Simulation summary

| Formula | Space group | System | Theory | Result | experiment |
|---|---|---|---|---|---|
| TcB6O12 | P-1 | - | r2SCAN+rVV10 | volume 10.1 Å³/atom | - |
| In4HfRu(BO3)6 | P-1 | - | HSE | theoretical band gap 2.23 eV | - |
| molybdenum trioxide (MoO3) | Pmc21 | - | r²SCAN | volume 13.7 Å³/atom | MoO3 (Pnma): volume = 12.69 Å³/atom (diffraction) |
| Mg7O6(OH)F | P-3m1 | - | r2SCAN+rVV10 | holes' least distance to the next band, among the states near their edge 0.00 eV; hole mass in the lightest direction 2.15 mₑ; distance from the holes' edge to the other spin's 0.00 eV; holes' distance to the next band at their edge 0.00 eV | - |
| CsAuU2V2O12 | Pc | - | r²SCAN | formation energy -2.66 eV/atom | - |
| Ca5Mn11BeZnP12 | P1 | - | r²SCAN | net magnetic moment 0.00 μB/atom | - |
| BaAu3Ga4 | P4/mmm | - | r²SCAN | net magnetic moment 0.00 μB/atom | - |
| Ta2Sb | P4/nmm | - | r²SCAN | volume 21.6 Å³/atom | - |
| Ti9W2O24(001) surface | C2/m | on: anion | r2SCAN+U | adsorption energy of H on an anion -0.26 eV | - |
| Zn2GaTaN4 | Pbca | C_N | the study of a defect in DD-RSH-CAM (on r2SCAN's structures) | defect's donor level by DD-RSH-CAM, below the conduction-band bottom 3.34 eV; defect's acceptor level by DD-RSH-CAM, above the valence-band top 1.21 eV; defect's deepest level by DD-RSH-CAM, from the nearer band edge 1.21 eV | - |
| copper(I) phosphide (Cu3P) | P63/mmc | - | r2SCAN+rVV10 | net magnetic moment 0.00 μB/atom | - |
| Ni35IrTe24 | Pm | - | r²SCAN | volume 17.4 Å³/atom | - |